{"formula": "(0001)-oriented ilmenite-type LiTaO3 surface", "case": "14.5 Å thick", "xc": "PBE", "electron affinity (EA) [eV]": 2.19}
{"formula": "In2TeSe", "sg": "Cm", "case": "sheet, 1 layer", "xc": "LDA", "remark": "doubtful", "electron affinity (EA) [eV]": 4.52}
{"formula": "Mg2PCl", "sg": "P3m1", "case": "(11-20) surface, 7.9 Å film", "xc": "PBE", "electron affinity (EA) [eV]": 3.47}
{"formula": "GaPO4", "sg": "I-4", "case": "(100) surface, 10.0 Å film", "xc": "MS2", "electron affinity (EA) [eV]": 5.15}
{"formula": "(11-20)-oriented GaAlPAs surface", "sg": "#156", "case": "9.8 Å thick", "xc": "PBEsol", "electron affinity (EA) [eV]": 4.02}
{"formula": "Bi2Te3", "sg": "#166", "case": "2D sheet, layer number N = 1", "xc": "LDA", "electron affinity (EA) [eV]": 4.59, "experiment": "Bi2Te3 (R-3m): electron affinity = 5.2 eV"}
{"formula": "zinc-blende SiGe", "sg": "F-43m", "case": "(110) surface, 21.8 Å film, hydrogen-capped", "xc": "PBE0@PBE", "electron affinity (EA) [eV]": 3.12}
{"formula": "CsBiF6", "case": "thin film exposing the (11-20) face, thickness of about 8 Å, with substitution of the outermost F by Br", "xc": "WC", "electron affinity (EA) [eV]": 6.05}
{"formula": "SnP2S6", "sg": "#146", "case": "2D sheet, layer number N = 1", "xc": "LDA", "electron affinity (EA) [eV]": 5.17}
{"formula": "(010)-oriented M'-YTaO4 surface", "sg": "#13", "case": "5.4 Å thick", "xc": "LDA", "electron affinity (EA) [eV]": 3.32}
{"formula": "(100)-oriented BaCdSbF surface", "sg": "#129", "case": "4.6 Å thick", "xc": "HSE06@PBE", "electron affinity (EA) [eV]": 2.66}
{"formula": "(010)-oriented Ba2LaTaO6 surface", "sg": "#12", "case": "9.1 Å thick", "xc": "r2SCAN", "electron affinity (EA) [eV]": 2.64}
{"formula": "WTe2", "case": "2D sheet", "xc": "HSE06", "electron affinity (EA) [eV]": 3.30}
{"formula": "(11-20)-oriented MgCdSSe surface", "sg": "#160", "case": "8.3 Å thick", "xc": "WC", "electron affinity (EA) [eV]": 3.84}
{"formula": "(001)-oriented BC8 Si surface", "case": "H-passivated thin film, t = 10.0 Å", "xc": "r2SCAN", "electron affinity (EA) [eV]": 3.80}
{"formula": "(100)-oriented HfSiO4 surface", "sg": "#113", "case": "6.7 Å thick", "xc": "PBEsol", "electron affinity (EA) [eV]": 4.40}
{"formula": "YNbO4", "sg": "P2/c", "case": "(001) surface, 7.9 Å film", "xc": "PBE0@PBE", "electron affinity (EA) [eV]": 2.45}
{"formula": "ZnGeCSe", "sg": "R3m", "case": "(11-20) surface, 5.3 Å film", "xc": "vdW-DF2", "electron affinity (EA) [eV]": 4.53}
{"formula": "(0001)-oriented corundum-type In2O3 surface", "case": "9.7 Å thick", "xc": "HSE06", "electron affinity (EA) [eV]": 4.67, "experiment": "In2O3 (Ia-3): electron affinity = 4.5 eV"}
{"formula": "(110)-oriented chalcopyrite AgGaS2 surface", "case": "10.0 Å thick", "xc": "PBE0@PBE", "electron affinity (EA) [eV]": 3.64}
{"formula": "In2S3", "sg": "R-3c", "case": "(0001) surface, 5.9 Å film", "xc": "rSCAN", "electron affinity (EA) [eV]": 4.38}
{"formula": "(001)-oriented B1 PbSe surface", "case": "15.6 Å thick", "xc": "rSCAN", "electron affinity (EA) [eV]": 3.68, "experiment": "PbSe (Fm-3m): electron affinity = 4.2 eV"}
{"formula": "Ga2TeSe", "case": "2D sheet", "xc": "HSE06", "remark": "doubtful", "electron affinity (EA) [eV]": 3.67}
{"formula": "TlI", "sg": "Cmcm", "case": "sheet, 2 layers", "xc": "rev-vdW-DF2", "electron affinity (EA) [eV]": 2.99, "experiment": "TlI (Cmcm): electron affinity = 3 eV (p-type)"}
{"formula": "(010)-oriented Sc3AlN4 surface", "sg": "#12", "case": "4.6 Å thick", "xc": "optB88-vdW", "electron affinity (EA) [eV]": 3.11}
{"formula": "(110)-oriented KAlTi2O6 surface", "sg": "#38", "case": "6.4 Å thick", "xc": "LDA", "electron affinity (EA) [eV]": 3.59}
{"formula": "orthorhombic GeS", "sg": "Pnma", "case": "sheet, 4 layers", "xc": "optB86b-vdW", "electron affinity (EA) [eV]": 3.68, "experiment": "GeS (Pnma): electron affinity = 4.11 eV (photoemission ionisation energy minus band gap)"}
{"formula": "(11-20)-oriented Al2BAs3 surface", "sg": "#156", "case": "3.8 Å thick", "xc": "HSE06@PBE", "electron affinity (EA) [eV]": 3.60}
{"formula": "(11-20)-oriented MgSnN2 surface", "sg": "#156", "case": "8.6 Å thick", "xc": "PBE", "electron affinity (EA) [eV]": 4.84}
{"formula": "hexagonal-diamond Ge", "sg": "P63/mmc", "case": "(0001) surface, 6.7 Å film, hydrogen-capped", "xc": "PBE", "electron affinity (EA) [eV]": 4.15}
{"formula": "(0001)-oriented alpha-quartz GeO2 surface", "sg": "#154", "case": "9.5 Å thick", "xc": "PBE+D3(BJ)", "electron affinity (EA) [eV]": 5.35}
{"formula": "In2SeS", "sg": "#156", "case": "2D sheet, layer number N = 1", "xc": "revPBE+D3(BJ)", "remark": "doubtful", "electron affinity (EA) [eV]": 4.29}